DFT results

Compound	Symmetry	System	Theory	Remark	Result	measured
HgIn2Te2	P2_1/m	(012) slab	r2SCAN+rVV10	-	E_vac − E_F 4.51 eV	-
ordered Zr0.75Ti0.25OS	P4mm	-	HSE06 hybrid DFT	-	magnetic moment per atom 0.00 μ_B/atom	-
Ge3Mn5O12	I4_1/a	-	r2SCAN+U	-	magnetic moment per atom 0.00 μ_B/atom	-
wurtzite OZn	P6_3mc	-	Boltzmann equation in r2SCAN	-	fraction of the phonon thermal conductivity carried by interband tunneling at 300 K (r2SCAN BTE) 0.19 %; r2SCAN anisotropy ratio (max/min) of the lattice thermal conductivity κ_L at 300 K 1.1; lowest directional κ_L at 300 K (r2SCAN) 46.57 W/m-K; r2SCAN average phonon linewidth-to-frequency ratio at 300 K 0.8 %; mean κ_lat at T = 300 K obtained by solving the phonon Boltzmann equation with r2SCAN force constants 48.80 W/m-K	thermal conductivity 54 W/(m K) (hexagonal, 300 K, mean over crystal axes)
In2NP	I-42d	(102) slab	r2SCAN meta-GGA	-	surface energy σ 0.95 J/m^2	-
Bi2Cs3O12V3	Cc	-	r2SCAN meta-GGA	-	bulk elastic modulus 36 GPa	-
CuOTl	P2_1/c	-	r2SCAN+U	-	magnetic moment per atom 0.00 μ_B/atom	-
rhombohedral Sb2Te3	-	-	HSE06 hybrid DFT	without spin-orbit coupling	computed VBM–CBM gap 0.48 eV	band gap 0.2 eV (layered quintuple-layer structure, scanning tunneling spectroscopy)
Al2BiInSb2	I-4m2	(001) slab	r2SCAN+rVV10	-	surface energy σ 0.77 J/m^2	-
Cu3Ge4HgLi8	P-43m	-	r2SCAN+rVV10	-	minimum plasma energy over polarizations 5.77 eV; principal plasma energy ratio ħω_p,mid/ħω_p,max 1; planar-surface α_s 37 %; visible light transmittance of a film 10 nm thick 76 %; plasmonic quality factor −ε_1/ε_2 at 633 nm 0.88; R(633 nm) 46 %	-
O34RhTa13	P1	-	HSE06 hybrid DFT	-	computed minimum vertical gap between the valence and conduction bands 3.46 eV	-
TlCuCd2Sb2Se2S4	I-4	-	HSE06 hybrid DFT	-	computed VBM–CBM gap 2.00 eV	-